Computed values

At the LDA level, RuCrTe [#63] (at a pressure of 4 GPa) shows an atomic volume of 17.8 Å3/atom.

In the lab, SnPtTi (F-43m) shows a volume of 19.48 Å³/atom (diffraction). According to LAK, SnPtTi [#194] has an atomic volume of 18.0 Å3/atom.